DFT results

formula & space group & case & experiment & method & remark & result \\
\hline
barium strontium gadolinium oxide (BaSrGd$_4$O$_8$) & Pmc2$_1$ & - & - & PBE+U & - & magnetic moment 0.0 Bohr magnetons per atom \\
PbSi$_2$CGe$_2$ & Imm2 & - & - & DFT-LDA & - & D(E) averaged from about 0.2 eV below to about 0.2 eV above E$_F$ 0.031 states/eV per atom; Voigt–Reuss–Hill shear modulus 64.70 GPa; Young's modulus (Voigt–Reuss–Hill average) 157.2 GPa; Poisson's ratio (Voigt–Reuss–Hill average) 0.215; aggregate compressional wave velocity V$_P$ 5.378 km/s; transverse sound velocity v$_t$ of the polycrystalline aggregate 3.241 km/s \\
intermetallic MnFe$_2$ & C2/m & - & - & MEAM (force field) & - & bulk modulus K 148 GPa \\
Zr$_2$Si$_2$SO$_7$ & Cm & - & - & SevenNet-l3i5 (machine-learned potential) & without LO-TO splitting & ω$_{max}$(Γ) 964 cm⁻¹ \\
PbHfSi$_4$N$_8$ & Pm & cell parameters taken from HfGeSi$_4$N$_8$ & - & GFN1-xTB (tight binding) & - & calculated direct gap E$_g$,dir 1.657 eV \\
intermetallic MnCoPtPd & Pmm2 & ε_[100] = -0.5%, uniaxial & - & DFT (PBEsol) & - & calculated band gap 0.0 eV \\
calcium tin titanium oxide (Ca$_2$SnTiO$_6$) & Pmm2 & - & - & r2SCAN meta-GGA & - & calculated direct gap E$_g$,dir 3.699 eV \\
magnesium zinc selenide (MgZn$_3$Se$_4$) & P3m1 & - & - & DFT (PBEsol) & - & static dielectric constant κ 9 \\
GeSiO$_4$ & P2$_1$ & - & - & DFT (PBE) & - & average distance from the Ge site to its 4 nearest neighbors 1.761 Å \\
cobalt titanium fluoride (CoTiF$_6$) & Fm$\bar{3}$m & (001) in-plane biaxial strain of -4.5%, no out-of-plane cell relaxation & - & AM05 & not the ground state & D(E) averaged from about 0.2 eV below to about 0.2 eV above E$_F$ 0.731 states/eV per atom; spin polarization around the Fermi energy -100 %; largest local spin magnetic moment μ$_{spin}$ 2.694 μB \\
InGaAl2O6 & R3, No. 146 & - & - & r2SCAN meta-GGA & - & atomic volume 10 Å³/atom \\
zirconium niobium nitride (ZrNb$_2$N$_3$) & P$\bar{3}$m1 & - & - & DFT (PBE) & - & calculated band gap 0.0 eV \\
V$_2$SSe$_2$ & P$\bar{3}$m1 & at p = 0.5 GPa & - & PBE+D3(BJ) & - & D(E) averaged from about 0.2 eV below to about 0.2 eV above E$_F$ 0.634 states/eV per atom; spin polarization around the Fermi energy 92.04 %; largest local spin magnetic moment μ$_{spin}$ 1.872 μB \\
ZnSiN2 & P3m1 & - & - & PBE+D3(BJ) & - & calculated direct gap E$_g$,dir 0.734 eV \\
gallium aluminum arsenide (Ga$_3$AlAs$_4$) & P$\bar{4}$m2 & - & - & DFT-LDA & - & atomic volume 22 Å³/atom \\
ZrTi3Ge4Si4 & C2 & -1% uniaxial strain along [001] & - & PET-MAD-S 1.6 (machine-learned potential) & - & strain energy 1.313 meV/atom; uniaxial stress σ (positive in tension) -2.709 GPa \\
cesium gold sulfide (Cs$_4$Au$_6$S$_5$) & P31m & ε_[11$\bar{2}$0] = -0.5%, uniaxial & unstrained Cs4Au6S5 (P31m): volume 32.04 Å³/atom (diffraction) & DFT (PBEsol) & - & atomic volume 32 Å³/atom \\
Zr$_2$HfSiO$_8$ & Amm2 & cell parameters taken from HfZr$_2$TiO$_8$ & - & DFT (PBEsol) & doubtful & harmonic mean of the directional hole effective masses 2.667 mₑ \\
cobalt ruthenium silicide (CoRuSi$_2$) & P4mm & - & - & PET-OMat-S (machine-learned potential) & - & atomic volume 12 Å³/atom \\
molybdenum monophosphide & P$\bar{6}$m2 & - & volume 14.35 Å³/atom (diffraction) & SCAN & - & atomic volume 14 Å³/atom \\
MgSn3O4 & P4mm & at 6 GPa & - & DFT-LDA & - & calculated band gap 0.3 eV \\
intermetallic Fe$_2$CoNi & P4mm & ε_[110] = +4.5%, uniaxial & - & DFT (PBEsol) & - & D(E) averaged from about 0.4 eV below to about 0.4 eV above E$_F$ 1.021 states/eV per atom; spin polarization around the Fermi energy -63.07 %; largest local spin magnetic moment μ$_{spin}$ 2.720 μB; strain energy 17.28 meV/atom; uniaxial stress σ (positive in tension) 11.79 GPa \\
MnAgK2F6 & No. 225 & keeping the Rb2AgMnF6 lattice & - & DFT-LDA & - & magnetic moment 0.4 Bohr magnetons per atom \\
thallium gallium phosphide (TlGa$_2$P$_3$) & I$\bar{4}$m2 & cell parameters taken from TlIn$_2$P$_3$ & - & DFT (PBE) & - & bulk modulus K 27 GPa \\
intermetallic LiMg$_2$ & P$\bar{3}$m1 & ε_[11$\bar{2}$0] = +1.5%, uniaxial & - & PET-OMat-S (machine-learned potential) & - & atomic volume 22 Å³/atom \\
Fe$_3$SbO$_7$ & R3m & - & - & DFT (PBEsol) & - & D(E) averaged from about 0.4 eV below to about 0.4 eV above E$_F$ 0.257 states/eV per atom; spin polarization around the Fermi energy 0.62 %; largest local spin magnetic moment μ$_{spin}$ 4.128 μB \\
Sn$_3$Ge$_4$Te$_7$ & C2/m & +3% isotropic strain within the (010) plane & - & r2SCAN meta-GGA & - & longest center-to-vertex distance in the Ge coordination polyhedron 3.483 Å; (010) out-of-plane strain -1.331 % \\
vanadium boride (V$_3$B$_4$) & Immm & -1.6% isotropic strain within the (001) plane & unstrained V3B4 (Immm): volume 8.52 Å³/atom (diffraction) & DFT-LDA & - & atomic volume 8 Å³/atom \\
intermetallic TiCu & R$\bar{3}$m & - & - & SevenNet-l3i5 (machine-learned potential) & - & second-order elastic constant C$_{11}$ 127.3 GPa; second-order elastic constant C$_{12}$ 102.7 GPa; second-order elastic constant C$_{13}$ 84.00 GPa; second-order elastic constant C$_{33}$ 145.9 GPa; second-order elastic constant C$_{44}$ 33.16 GPa \\
GeSiCSn & R3m & - & - & DFT-LDA & - & enthalpy of formation 0.2 eV atom⁻¹ \\
CdPbSSe & R3m & - & - & PET-OMAD-S (machine-learned potential) & - & enthalpy of formation -0.4 eV atom⁻¹ \\
geikielite (magnesium titanium trioxide) & - & - & band gap 3.7 eV (298 K) & DFT-LDA & - & calculated band gap 3.6 eV \\